crystal  space group  system  method  volume [Å³ per atom]  experimental value
AlB3N4  P-43m  -0.5% uniaxial strain along [110]  PET-OMAD-S+D3(BJ) (machine-learned potential)  7  -
pyroxene-type BiGaO3  -  -0.75% biaxial strain in the (010) plane  r2SCAN meta-GGA  14  -
Ta3NbMo2  P4/mmm, tetragonal  -  vdW-DF-cx  17  -
Zr2PtAl3  Cmmm, orthorhombic  -  PET-OMat-S (machine-learned potential)  18  -
SrZnO2  Pnma, orthorhombic  at 12 GPa  DFT (PBEsol)  12  SrZnO2 (Pnma) at ambient pressure: volume = 13.90 Å³/atom (diffraction)
alpha-N  Pa-3, cubic  -  r²SCAN+D3(BJ)  21  -
MgIr2In  Fm-3m, cubic  -  TM  16  -
La3Y2LuSe3S3  Cm, monoclinic  -  HSE06 hybrid DFT  24  -
La6Sn2ON  Fm-3m, cubic  -  WC  25  -
NiAu4Li  P4/mmm, tetragonal  -  SevenNet-l3i5 (machine-learned potential)  16  -
V2B3  Cmcm, orthorhombic  +1% uniaxial strain along [100]  DFT (PBEsol)  8  unstrained V2B3 (Cmcm): volume = 8.41 Å³/atom (diffraction)
FrK2F3  P-3m1, trigonal  +2.4% uniaxial strain along [0001]  DFT (PBEsol)  22  -